crystal & space group & experiment & theory & result \\
\hline
Ga3AlP2As2 & Cm & - & GGA-PBE & length of lattice vector a 13.18 angstrom; b-axis lattice constant 3.977 angstrom; c lattice constant 6.886 angstrom; calculated density 4.186 g/cm3; average distance from each atom to its closest neighbor 2.411 angstrom; conventional-cell β 100.1 ° \\
NbW3CN3 & P3m1 & - & GGA-PBEsol & length of lattice vector a 2.891 angstrom; c lattice constant 11.41 angstrom; calculated density 14.05 g/cm3; average distance from each atom to its closest neighbor 2.177 angstrom \\
Pb3ZrTi2O9 & Pmm2 & - & r²SCAN & length of lattice vector a 3.979 angstrom; b-axis lattice constant 11.83 angstrom; calculated density 7.777 g/cm3; average distance from each atom to its closest neighbor 2.024 angstrom; longest O bond length in the first coordination shell 2.124 angstrom \\
cubic double perovskite Ba2CaOsO6 & - & a = 8.362 Å (B-site ordered cubic double perovskite, powder, 280 K, Rietveld refinement) & GGA-PBE & length of lattice vector a 8.439 angstrom; calculated density 6.643 g/cm3; average distance from each atom to its closest neighbor 2.182 angstrom \\